{"formula": "bct indium metal", "xc": "AM05", "volume [Å³ per atom]": 25.6, "lab value": "volume = 25.49 Å³/atom (diffraction)"}
{"formula": "Be3ZnS2Se2", "sg": "R3m, #160", "xc": "r2SCAN", "hole mass (harmonic mean over directions) [m_e]": 0.457}
{"formula": "CsIrS2", "sg": "R3m, #160", "xc": "PET-OMat-S (machine-learned potential)", "elastic constant C44 [GPa]": 27.34, "Poisson's ratio (Hill average)": 0.269, "longitudinal speed of sound in a polycrystal [km/s]": 4.081, "transverse speed of sound in a polycrystal [km/s]": 2.294, "elastic Debye temperature [K]": 267.6}
{"formula": "cobalt distannide", "sg": "Fm-3m, #225", "case": "-1% biaxial strain in the (001) plane", "xc": "SCAN+rVV10", "density of states within about 0.2 eV of the Fermi level [states/eV per atom]": 0.530, "mean Fermi velocity [10⁵ m/s]": 6.088, "energy relative to the unstrained cell [meV/atom]": 1.814, "mean in-plane stress, positive in tension [GPa]": -2.076}
{"formula": "bulk Janus 3R-MoSSe", "case": "+1.5% biaxial strain in the (0001) plane", "xc": "PBEsol on HSE06 bands + spin-orbit coupling", "electron mobility at 300 K (normal to the strained plane) [cm²/(V s)]": 0.217, "hole mobility at 300 K (mean over directions) [cm²/(V s)]": 244.3, "hole mobility at 300 K (in the strained plane, on average) [cm²/(V s)]": 314.4, "hole mobility at 300 K (normal to the strained plane) [cm²/(V s)]": 104.0}
{"formula": "In3Ga2P2As3", "sg": "C2, #5", "xc": "PET-MAD-S 1.6 (machine-learned potential)", "elastic Debye temperature [K]": 288.7}
{"formula": "WVSi2C4", "sg": "P3m1", "xc": "HSE06", "formation energy [eV per atom]": 0.11}
{"formula": "VSiC2", "sg": "R3m, #160", "xc": "HSE06", "density of states within about 0.2 eV of the Fermi level [states/eV per atom]": 0.321, "mean Fermi velocity [10⁵ m/s]": 3.691}